1. intermetallic Nb6MoPd (Cmmm), pressure: 3 GPa: r2SCAN-L DOS within ~0.2 eV of E_F 0.786 states/eV per atom
2. PtIrNi2Al4 (Pmm2): MACE-MPA-0 (machine-learned potential) lowest Γ-point phonon frequency excluding acoustic modes (imaginary reported as negative) 59.31 cm-1
3. alpha-Ti (P63/mmc): optB88-vdW lowest Γ-point phonon frequency excluding acoustic modes (imaginary reported as negative) 124.7 cm-1
4. potassium lithium hafnium sulfide (K2Li2HfS4) (C2/m), [010]–[001] shear strain: +2.25%: hybrid DFT (HSE06) avg. NN distance r_NN 2.562 angstrom, distance from sulfur to the closest atom in its first coordination shell 2.335 angstrom, maximum first-shell bond length around sulfur 2.610 angstrom
5. PtO2F (C2221): DFT (PBEsol) (remark: doubtful) volume per atom 13.6 Å3/atom
6. rock-salt TaC (Fm-3m): HSE12 DOS within ~0.2 eV of E_F 0.236 states/eV per atom, avg. Fermi velocity v_F 12.70 10⁵ m/s
7. AlAsSSe3 (P1): hybrid DFT (HSE06) volume per atom 27.6 Å3/atom
8. intermetallic Cu5RuAl6 (Cmmm): DFT (r2SCAN) volume per atom 13.0 Å3/atom
9. gold germanide (Au7Ge) (Fm-3m): DFT (r2SCAN) formation energy from the elements 0.08 eV atom⁻¹
10. zirconium boride (ZrB12) (Fm-3m), biaxial ε_∥ = -1%, (001) plane: MACE-MPA-0 (machine-learned potential) volume per atom 7.8 Å3/atom [lab value: unstrained ZrB12 (Fm-3m): volume 7.82 Å³/atom (293 K, diffraction)]
11. Pb3SnTeSSe2 (C2/m): SOGGA (remark: doubtful: the gap is so narrow that the bands may be crossed or inverted) calculated direct gap E_g,dir 0.134 eV
12. C6H16Cu2N2O12 (P-1), pressure: 1 GPa: rVV10 (remark: without LO-TO splitting) highest optical phonon frequency at Γ 3390 cm-1
13. alpha-SrSiO3 (C2/c), -0.5% biaxial strain in the (010) plane: hybrid DFT (HSE06) calculated direct gap E_g,dir 6.502 eV
14. ZnCN2 (R-3m), -2% uniaxial deformation along [1-100]: r2SCAN+rVV10 volume per atom 10.4 Å3/atom [lab value: unstrained ZnCN2 (I-42d): volume 13.16 Å³/atom (293 K, diffraction)]
15. cubic perovskite CsSnCl3: DFT (r2SCAN) compression modulus 26 GPa
16. intermetallic PdNiAuIn (Pmmm): vdW-DF2 DOS within ~0.2 eV of E_F 0.282 states/eV per atom
17. titanium oxide (Ti9O17) (P-1), biaxial ε_∥ = -2%, (010) plane: DFT (r2SCAN) calculated band-gap energy 0.00 eV
18. ordered Li0.5Na0.5BiTe2 (Imma), Imma ordering, 46% unlike pairs: DFT-LDA (remark: doubtful: it includes the strain energy of another functional's geometry) formation energy from the elements -0.52 eV atom⁻¹
19. BaSr3O3 (Ima2): vdW-DF3-opt2 (remark: doubtful) CBM effective mass 0.30 m₀
20. L21 ZrCo2Al, lattice fixed to that of ZrCo2Ga: DFT (PBEsol) avg. NN distance r_NN 2.588 angstrom, mean distance between the aluminum site and the 8 closest atoms 2.588 angstrom
21. intermetallic VFePd4 (Cmmm): MACE-MPA-0 (machine-learned potential) shear modulus (VRH average) 73.40 GPa, E_VRH 191.1 GPa, maximum zone-centre phonon frequency ω_max of the modelled cell 241.4 cm-1, Poisson's ratio (Hill) 0.301, v_L (polycrystal) 5.030 km/s, polycrystalline shear wave velocity 2.681 km/s
22. cobalt titanium silicide (Co2TiSi2) (I4/mmm): PET-OMat-S (machine-learned potential) lowest Γ-point phonon frequency excluding acoustic modes (imaginary reported as negative) 156.1 cm-1
23. zirconium oxide (Zr3O) (R-3c): SevenNet-0 (machine-learned potential) volume per atom 18.3 Å3/atom [lab value: volume 17.83 Å³/atom (diffraction)]
24. intermetallic Au2ZnGa3 (Pn-3m): hybrid DFT (HSE06) formation energy from the elements -0.22 eV atom⁻¹
25. strontium lanthanum tin oxide (SrLa2SnO6) (R3), +2% equibiaxial strain in (0001), other strain components zero: DFT (PBEsol) CBM effective mass 0.53 m₀
26. intermetallic Co3Rh3Pt2 (Pmm2): WC net spin moment 1.01 μ_B/atom
27. cubic Mn3Ga (Fm-3m), pressure: 1.5 GPa: DFT (r2SCAN) (remark: doubtful: the cell isn't fully relaxed) net spin moment 0.53 μ_B/atom [lab value: Mn3Ga (cubic D0_3, Fm-3m): saturation moment per atom 0.133 μB (film, 300 K, on V-buffered MgO, possible atomic disorder)]
28. lead tin selenide (PbSn2Se3) (P-3m1): PET-OMat-S (machine-learned potential) (remark: without LO-TO splitting) highest optical phonon frequency at Γ 151 cm-1
29. manganese selenide (Mn3Se4) (Fd-3m), lattice fixed to that of Ni3Se4: DFT (r2SCAN) calculated band-gap energy 0.00 eV
30. SrRu2O6 (P63/mcm): MACE-MPA-0 (machine-learned potential) volume per atom 14.7 Å3/atom
31. kotulskite (PdTe) (P63/mmc), +2.25% shear strain between [1-100] and [0001]: SevenNet-l3i5 (machine-learned potential) strain-induced change in total energy 0.539 meV per atom, shearing stress 0.347 GPa
32. CdZn2SeTe2 (P3m1), +1.5% uniaxial strain along [11-20]: TPSSh calculated band-gap energy 0.88 eV